Calculated properties

compound	space group	case	functional	remark	result	lab value
magnesium titanium oxide Mg2TiO3	No. 2	-	r2SCAN meta-GGA	-	bulk modulus B_0 172 GPa	-
KAlTaN3	Cc	-	r2SCAN+rVV10	-	shear modulus G 59 GPa; E-modulus 155 GPa	-
titanium tantalum nitride Ti2Ta2N5	No. 12	-	r2SCAN meta-GGA	-	magnetic moment 0.00 μ_B/atom	-
Tc2MoHf4ScO	No. 123	-	r2SCAN meta-GGA	-	heat of formation -0.91 eV/atom	-
CrAlP2O2N4	No. 11	(10-1) slab	r2SCAN meta-GGA	-	E_surf 2.27 J m⁻²	-
AlMoO4	Cmmm	-	r2SCAN+U	-	magnetic moment 0.00 μ_B/atom	-
silver metasilicate	No. 176	-	a learned potential, on a structure that the potential relaxed and DFT didn't	-	volume of the MLFF-optimized structure without DFT optimization 16.53 Å³ per atom; ΔE_f with both energy and relaxation from an ML potential instead of DFT -1.573 eV/atom; MLIP energy above competing phases (MLIP-relaxed structure, no DFT relaxation) 64 meV/atom	Ag2SiO3 (P212121): volume 13.35 Å³/atom (diffraction)
SrCsAsO3	No. 198	-	r2SCAN meta-GGA	-	theoretical density 4.22 g/cc; signed distance to the hull of all other phases (positive above) -2 meV/atom; cohesive energy E_c 4.48 eV/atom	-
TaScLaBaO6	No. 216	-	G0W0@r2SCAN	-	G0W0 band narrowing at the Fermi level (r2SCAN starting point) -60 %; G0W0 occupied bandwidth (r2SCAN starting point) 0.79 eV; quasiparticle residue Z_F at the Fermi surface in G₀W₀ starting from r2SCAN 0.44	-
Ti2YLaO5S2	No. 107	-	r2SCANh	-	heat of formation -3.23 eV/atom	-
palladium boride Pd3B2	No. 167	-	r2SCAN meta-GGA	-	volume 11.9 Å³ per atom	-
copper vanadium oxide CuVO2	No. 166	temperature: 300, grain: 50	Boltzmann equation in PET-OMat, on a structure that the potential relaxed and DFT didn't	-	relative coherence contribution to the lattice thermal conductivity at 300 K (BTE, machine-learned potential) 1.12 %; relative contribution of four-phonon processes to the scattering of heat-carrying modes at 300 K, from the Boltzmann transport equation with a machine-learned potential 17.6 %; phonon mean-free-path at a normalised accumulated thermal conductivity of 0.5 at 300 K (Peierls–Boltzmann equation, ML interatomic potential) 18.6 nm; lattice contribution to the a-axis thermal conductivity at 300 K (MLFF + BTE) 13.88 W/(m K); lattice thermal conductivity along the b axis at 300 K from the Boltzmann transport equation with a machine-learning potential 13.88 W/(m K); lattice thermal conductivity along [001] at 300 K obtained by solving the BTE with MLIP force constants 23.52 W/(m K)	-
tetragonal tantalum oxide phosphate	-	-	r2SCAN+rVV10	-	volume 11.6 Å³ per atom	TaO(PO4) (P21/c): volume 14.08 Å³/atom (diffraction)
K2Cu2SeS	P-6m2	-	r2SCAN+rVV10	-	bulk modulus B_0 46 GPa	-
Ta-Ir-Al compound Ta2IrAl3	No. 194	(11-20) slab	DFT (PBEsol)	-	E_surf 2.29 J m⁻²	-
PbSb4Te4	No. 164	-	r2SCAN meta-GGA	-	shear modulus G 19.3 GPa; E-modulus 47.1 GPa	-
Ag2CuAsS4	Pc	-	HSE06 hybrid DFT	-	heat of formation -0.21 eV/atom	-
barium silver telluride BaAg2Te2	No. 62	(010) slab	r2SCAN+rVV10	-	E_surf 0.60 J m⁻²	-
CoAlSi	Pnma	-	r2SCAN meta-GGA	the magnetic order is undecided	maximum on-site magnetic moment 0.55 Bohr magnetons; μ_0M_s 0.15 T; absolute spin polarisation at the Fermi level 35 %; energy change from FM to the most stable non-FM ordering 1 meV per magnetic atom	-
Cd2Te3O8	No. 5	-	r2SCAN meta-GGA	-	shear modulus G 12 GPa; E-modulus 32 GPa	-
LiCuAl4	P4/mmm	-	r2SCAN meta-GGA	-	heat of formation -0.15 eV/atom	-
silicon sesquitelluride	No. 162	-	r2SCAN+rVV10	-	volume 33.0 Å³ per atom	-
VBO4	No. 152	-	r2SCAN meta-GGA	-	wavenumber of the softest optical phonon 55 cm⁻¹; width of the range with a negative dielectric constant within the 770–1250 cm⁻¹ window 289 cm⁻¹	-
zinc scandium nitride ZnSc12N13	No. 87	(100) slab	r2SCAN meta-GGA	-	E_surf 1.54 J m⁻²	-